Calculated properties

When La4AgZn2Al (R-3m) is calculated with SOGGA, the N(E) within ~0.4 eV of EF is 0.952 states/eV per atom.
We ran r2SCAN+SOC on Hf4Bi3Sb5 (Fmm2) and found that its ΔEf is -0.26 eV/atom.
When a (100) slab of Ni2InSn2 (Pmmn) (6.6 Å film) is calculated with MACE-MPA-0 (machine-learned potential), the specific surface energy is 0.61 J m-2.
We ran r2SCAN meta-GGA on a silver substitutional on ruthenium in WC-type ruthenium monoboride (1 in 18) and found that its a-axis length is 2.884 Å, its lattice parameter c is 2.829 Å, its average distance from the impurity site to the 6 nearest atoms is 2.310 Å and its volume change per atom is 1.341 %.
We ran rVV10 on neutral aluminum on the magnesium site in Mg2Al2Se3Te2 (P-3m1) (36-atom cell) (remark: doubtful) and found that its total magnetization of the cell is 0.108 μB and its maximum atom-resolved spin moment is 0.026 μB.
When neutral vanadium on the ruthenium site (site 1 of 3) in V2Ru3Ir3 (Pm) (32-atom cell, from the pure elements) is calculated with r2SCAN meta-GGA, the E_f is -0.59 eV.
We ran HSE06 hybrid DFT on CuHgF5 (C2/m) and found that its calculated HOMO-LUMO gap is 2.352 eV and its maximum atom-resolved spin moment is 1.286 μB.
We ran HSE06 hybrid DFT on YbFe2Ge2 (I4/mmm) and found that its calculated bandgap is 0.00 eV. In the lab, it shows a band gap of 0 eV (a metal, no gap).
We ran HSEsol on a (100) slab of CsPb2F5 (I4/mmm) (11.8 Å film) (remark: doubtful: the cell's symmetry or starting geometry may have kept it from a lower structure) and found that its calculated direct gap Eg,dir is 4.644 eV.
We ran HSE06 hybrid DFT on Ni6SnTeSe (I4mm) (remark: doubtful: it includes the strain energy of another functional's geometry) and found that its ΔEf is -0.24 eV/atom.
We ran DFT (PBEsol) on a (010) slab of Co2Pd6Ni (Fmmm) (11.1 Å film) and found that its specific surface energy is 1.79 J m-2.
When a neutral S vacancy (next to 3 Mo) in NbMo3S3Se5 (Cm) (24-atom cell) is calculated with r2SCAN-L, the N(E) within ~0.4 eV of EF is 0.391 states/eV per atom.
We ran DFT (PBEsol) on a (11-20) slab of BaRh2Zn (R3m) (4.4 Å film) and found that its work function is 3.92 eV.
When ordered RbCuMnTe1.5S0.5 (C2) is calculated with HLE17 (remark: not the ground state), the net spin moment is 1.00 Bohr magnetons per atom.
When the (001) surface of CoCu2 (I4/mmm) (11.0 Å film) is calculated with r2SCAN meta-GGA, the N(E) within ~0.2 eV of EF is 0.711 states/eV per atom, the DOS spin polarization near EF is -58.18 % and the maximum atom-resolved spin moment is 1.882 μB.
We ran r2SCAN meta-GGA on a (100) film of Hf2TaSi2 (about 14 Å thick (on the ordered crystal's own axes), with Ti for the outermost Hf) and found that its net spin moment is 0.15 Bohr magnetons per atom.